Computed values

- CdGaAsSe (R3m, no. 160), using the CdGaSbSe cell parameters: r²SCAN shear modulus (Hill average) 25.11 GPa, Young's modulus (Hill average) 59.81 GPa, elastic constant C11 64.18 GPa, elastic constant C12 12.70 GPa, elastic constant C13 13.27 GPa, elastic constant C33 85.61 GPa
- Ga3Al2P4Sb (R3m, no. 160): LAK mean electron mass 0.23 electron masses
- PbO2 (plumbic oxide) (Fm-3m, no. 225): r²SCAN volume 12.6 Å³ per atom [experiment: PbO2 (P42/mnm): volume 13.87 Å³/atom (diffraction)]
- Ta3Ru4Zn (R-3m, no. 166): HSE06 calculated band gap 0.00 eV
- FePt5 (C2/m, no. 12): PBEsol lattice constant a 12.00 Å, lattice constant b 2.736 Å, lattice constant c 5.478 Å, density 19.59 g/cm³, mean distance to the nearest neighbour 2.691 Å, β of the conventional cell 103.4 °
- VMo8 (I4/mmm): PET-OMat-S (machine-learned potential) elastic constant C44 87.77 GPa, Poisson's ratio (Hill average) 0.310, longitudinal speed of sound in a polycrystal 6.277 km/s, transverse speed of sound in a polycrystal 3.296 km/s, elastic Debye temperature 439.9 K
- YZn2O6 (P-31m, no. 162): LDA calculated band gap 0.00 eV
- LiGaSe2 (P-4m2): PBEsol volume 22.7 Å³ per atom [experiment: LiGaSe2 (Pna21): volume 22.98 Å³/atom (diffraction)]